Q: What does PBE give for PbRuSe4 (Cmmm, orthorhombic)?
A: The density of states within about 0.4 eV of the Fermi level is 1.164 states/eV per atom.

Q: What does PET-OMAD-S (machine-learned potential) give for ordered Cd0.5Zn0.5S (R3m, rhombohedral)?
A: The formation energy is -0.7 eV per atom.

Q: What does LDA give for Sn4Ge7Si (P3m1, trigonal) (+1.6% equibiaxial strain in (0001))?
A: The lattice constant a is 4.199 Å, the lattice constant c is 20.54 Å, the density is 5.355 g/cm³, the mean distance to the nearest neighbour is 2.534 Å, the shortest distance from Sn to its first shell of neighbours is 2.592 Å and the longest distance from Sn to its first shell of neighbours is 2.718 Å.

Task: estimate the PBEsol result for WMo2N3 (C2/m, monoclinic) (50% unlike-species pairs, C2/m ordering) (remark: doubtful: it includes the strain energy of another functional's geometry).
Answer: formation energy -0.5 eV per atom

Task: estimate the PET-OMAD-S (machine-learned potential) result for LuGa3 (Pm-3m).
Answer: shear modulus (Hill average) 33.57 GPa, Young's modulus (Hill average) 87.01 GPa, elastic constant C11 110.7 GPa, elastic constant C12 51.30 GPa, elastic constant C44 36.42 GPa and Poisson's ratio (Hill average) 0.296

Experimentally, NbRu (Pm-3m) has a volume of 16.14 Å³/atom (diffraction).
Task: estimate the CHGNet 0.3.0 (machine-learned potential) result for B2 NbRu.
Answer: volume 16 Å³ per atom

In experiments on PtGe (Pnma), the formation enthalpy is -90.79 kJ/mol, or -0.4705 eV/atom (direct synthesis calorimetry).
Q: What does BLYP give for PtGe (P213, cubic)?
A: The formation energy is -0.3 eV per atom.

Q: What does PBE+U give for Cs4V2O7 (P63/mmc, hexagonal)?
A: The largest spin moment on one atom is 0.000 μB.

Q: What does r²SCAN give for ordered InAs0.6Sb0.4 (R3m, rhombohedral) (remark: doubtful: it includes the strain energy of another functional's geometry)?
A: The formation energy is -0.3 eV per atom.

As measured, ZnS0.5Te0.5 (alloy) has a band gap of 2.36 eV.
Q: What does HSE06 give for Zn2STe (P3m1)?
A: The calculated band gap is 1.3 eV.

Q: What does LDA give for InGaAsBi (Pmm2, orthorhombic) (+2.4% equibiaxial strain in (100), other strain components zero)?
A: The calculated band gap is 0.0 eV.

Q: What does WC give for B2 MnPt (Pm-3m) (remark: not the ground state; doubtful)?
A: The density of states within about 0.2 eV of the Fermi level is 0.739 states/eV per atom, the mean Fermi velocity is 4.074 10⁵ m/s and the spin polarisation near the Fermi level is -51.47 %.

Q: What does PBEsol give for ordered Mg2Ge0.5Si0.5O4 (F-43m, cubic)?
A: The static dielectric constant is 8.

Experimentally, Ta2O5 (orthorhombic) has a density of 8 g/cm³.
Task: estimate the PBE result for Ta2O5 (Pmmn, orthorhombic).
Answer: lattice constant a 3.871 Å, lattice constant b 13.13 Å, lattice constant c 3.898 Å, density 7.412 g/cm³, mean distance to the nearest neighbour 1.930 Å and shortest distance from Ta to another atom 1.897 Å

Q: What does revPBE+D3(BJ) give for SnAl6 (C2/m) (remark: doubtful: it includes the strain energy of another functional's geometry)?
A: The formation energy is 0.1 eV per atom.

Q: What does PBE give for La2Pd3IrGe4 (P4mm, tetragonal)?
A: The formation energy is -0.8 eV per atom.

Measurements on Si (R-3) find a bulk modulus of 108 GPa (Si-XII (r8), pressure derivative fixed at 5, compression).
Task: estimate the PBE result for R8 Si.
Answer: bulk modulus 80 GPa

Task: estimate the LDA result for ScBiMn2O6 (R3, rhombohedral) (remark: doubtful: so small a gap may close between the k-points).
Answer: calculated band gap 0.0 eV

Task: estimate the PBEsol result for SnGe2Si2 (Cm).
Answer: calculated smallest direct gap 0.489 eV

Task: estimate the PBE+U result for Ba2CrP2O9 (P21/m, monoclinic).
Answer: lattice constant a 8.468 Å, lattice constant b 5.760 Å, lattice constant c 9.321 Å and β of the conventional cell 116.5 °

Task: estimate the PET-OMat-S (machine-learned potential) result for Hf2N2S (P63/mmc).
Answer: volume 14 Å³ per atom

Q: What does SevenNet-l3i5 (machine-learned potential) give for ordered In0.625Al0.375N (C2/m, monoclinic) (+1% equibiaxial strain in (010), other strain components zero)?
A: The energy relative to the unstrained cell is 3.266 meV/atom and the mean in-plane stress, positive in tension is 4.517 GPa.

Q: What does r²SCAN give for HfTi2MoO8 (Imm2, orthorhombic)?
A: The volume is 11 Å³ per atom.

Q: What does PBEsol give for ordered Mg0.5Zn0.5Te (P-4m2, tetragonal) (+3% equibiaxial strain in (001))?
A: The energy relative to the unstrained cell is 7.678 meV/atom and the mean in-plane stress, positive in tension is 1.312 GPa.